{"formula": "W₆PtAl", "sg": "Pm3̄, No. 200", "xc": "PET-OMAD-S (machine-learned potential)", "volume [Å³/atom]": 15.3}
{"formula": "LaNiGa₂", "sg": "Cmmm, No. 65", "xc": "GGA-PBEsol", "volume [Å³/atom]": 19.2}
{"formula": "RbTaO3", "sg": "R3m", "xc": "GGA-PBE", "remark": "without LO-TO splitting", "highest phonon wavenumber at q = 0 (without LO–TO splitting) [cm-1]": 525}
{"formula": "Zn5HgSe6", "sg": "P3m1", "xc": "DFT-LDA", "remark": "doubtful: the gap is so narrow that the bands may be inverted", "directional harmonic mean hole mass ⟨1/m_h*⟩⁻¹ [mₑ]": 0.180}
{"formula": "B2 CoTi", "xc": "EAM (force field)", "bulk elastic modulus [GPa]": 129, "experimental value": "bulk modulus 154 GPa"}
{"formula": "NaCrNbS4", "sg": "P2/m", "xc": "PET-OMat-S (machine-learned potential)", "shear modulus (VRH average) [GPa]": 23.08, "VRH-averaged elastic modulus E [GPa]": 58.38, "Hill-averaged Poisson ratio": 0.265, "isotropic aggregate V_P [km s⁻¹]": 4.630, "v_t (polycrystal) [km s⁻¹]": 2.619, "θ_D from elastic constants [K]": 314.9}
{"formula": "GeSb₂Te₄ (GST124)", "case": "ultrathin sheet, under an in-plane biaxial strain of +1.5%", "xc": "GGA-PBE", "remark": "doubtful: the gap is so narrow that the bands may be inverted", "average electron effective mass [mₑ]": 0.09}
{"formula": "GeSi₇", "sg": "R3m, No. 160", "xc": "PET-OMat-S (machine-learned potential)", "volume [Å³/atom]": 20.8}
{"formula": "RbCsAu₆S₄", "sg": "Cm, No. 8", "xc": "GGA-PBEsol", "remark": "doubtful", "directional harmonic mean hole mass ⟨1/m_h*⟩⁻¹ [mₑ]": 1.567}
{"formula": "LiSe2O2Cl", "sg": "Imm2", "xc": "r2SCAN+D3(BJ)", "directional harmonic mean hole mass ⟨1/m_h*⟩⁻¹ [mₑ]": 1.119}
{"formula": "BaPO₃", "sg": "P2₁/c, No. 14", "case": "+3% uniaxial deformation along [100]", "xc": "HSE06@PBE", "theoretical smallest direct gap [eV]": 6.549}
{"formula": "CaVAsO₆", "sg": "Cm, No. 8", "xc": "revTPSS", "theoretical VBM–CBM gap [eV]": 2.38}
{"formula": "PbBr2", "case": "sheet", "xc": "PET-OMAD-S (machine-learned potential)", "average in-plane Young's modulus of the sheet [N/m]": 12.51}
{"formula": "Al2NbSbO8", "sg": "Cm", "xc": "r²SCAN", "remark": "without LO-TO splitting", "highest phonon wavenumber at q = 0 (without LO–TO splitting) [cm-1]": 945}
{"formula": "Ti₂CO₂", "sg": "I4̄m2, No. 119", "case": "+2.4% (110) biaxial strain, out-of-plane dimension fixed", "xc": "PET-OMat-S+D3(BJ) (machine-learned potential)", "total energy per atom referenced to zero strain [meV per atom]": 7.409, "⟨σ_∥⟩ (tension positive) [GPa]": 3.858}
{"formula": "Sb₂SeTe₂", "case": "ultrathin sheet", "xc": "revPBE", "remark": "doubtful", "ionization energy [eV]": 4.95}
{"formula": "GeBi₂Sb₂Se₇", "sg": "P3̄m1, No. 164", "xc": "HSE06@PBE", "remark": "doubtful: the step to a band edge, which was taken from another method's bands, may not hold here", "theoretical VBM–CBM gap [eV]": 0.27}
{"formula": "SnGeSe₂", "case": "ultrathin sheet, under an in-plane biaxial strain of +2.4%", "xc": "GGA-PBEsol", "remark": "doubtful", "average electron effective mass [mₑ]": 0.22}
{"formula": "CoPt", "sg": "Pm3̄m, No. 221", "xc": "revTPSS", "volume [Å³/atom]": 13.2, "experimental value": "CoPt (P4/mmm): volume 13.34 Å³/atom (diffraction)"}
{"formula": "FeCo₃", "sg": "P4/mmm, No. 123", "xc": "MACE-MPA-0 (machine-learned potential)", "remark": "doubtful: it relaxed to a cell whose proportions differ from the given one's by over 8%", "E_f [eV/atom]": 0.03}
{"formula": "TiWO₅", "sg": "I4mm, No. 107", "case": "pressurized to 20 GPa", "xc": "PBE+SOC", "volume [Å³/atom]": 14.6}
{"formula": "BaCaTi₂O₆", "sg": "P4/mmm, No. 123", "xc": "DFT-LDA", "length of lattice vector a [Å]": 3.880, "unit-cell parameter c [Å]": 7.740, "crystallographic density D_x [g/cc]": 5.261, "average nearest-neighbor distance [Å]": 2.079, "shortest Ba nearest-neighbour distance [Å]": 2.743, "d_max from Ba to its first coordination shell [Å]": 2.818}
{"formula": "Ni₃Pb₂S₂", "sg": "R3̄m, No. 166", "case": "+3% (0001) biaxial strain", "xc": "SCAN", "remark": "doubtful", "total energy per atom referenced to zero strain [meV per atom]": 10.36}
{"formula": "Se (selenium)", "sg": "Pm3̄m, No. 221", "xc": "BLYP", "D(E) averaged from about 0.2 eV below to about 0.2 eV above E_F [states/eV per atom]": 0.574, "mean Fermi speed [10⁵ m/s]": 14.51}
{"formula": "AuInSn₂", "sg": "P3̄m1, No. 164", "xc": "GGA-PBEsol", "D(E) averaged from about 0.2 eV below to about 0.2 eV above E_F [states/eV per atom]": 0.374, "mean Fermi speed [10⁵ m/s]": 9.282}
{"formula": "In₃Ga₃AlSb₇", "sg": "R3m, No. 160", "case": "-3% uniaxial deformation along [0001]", "xc": "GGA-PBE", "total energy per atom referenced to zero strain [meV per atom]": 6.959, "applied uniaxial stress (σ > 0 for tension) [GPa]": -2.214}
{"formula": "ZnSnO₃ (zinc metastannate)", "sg": "R32, No. 155", "xc": "GGA-PBEsol", "average electron effective mass [mₑ]": 0.18}
{"formula": "TaMo₃S₆Se₂", "sg": "Pm, No. 6", "case": "+1% (001) biaxial strain", "xc": "GGA-PBEsol", "theoretical VBM–CBM gap [eV]": 0.00}
{"formula": "MgZnO₂", "sg": "P3m1, No. 156", "case": "+1.5% (0001) biaxial strain, out-of-plane dimension fixed", "xc": "GGA-PBE", "frequency of the lowest Γ-point optical mode (negative values denote imaginary frequencies) [cm-1]": 133.1, "average ε_∞": 3.826}
{"formula": "CuS (copper(II) sulfide)", "sg": "F4̄3m, No. 216", "xc": "r²SCAN", "E_f [eV/atom]": -0.29, "experimental value": "CuS (hexagonal, P63/mmc): formation enthalpy -53 kJ/mol"}
{"formula": "Sc₂GaAl₃N₆", "sg": "Cm, No. 8", "xc": "SevenNet-l3i5 (machine-learned potential)", "volume [Å³/atom]": 12.1}
{"formula": "CaZrTe3", "sg": "P63/mmc", "xc": "PET-OMat-S (machine-learned potential)", "frequency of the lowest Γ-point optical mode (negative values denote imaginary frequencies) [cm-1]": -133.7}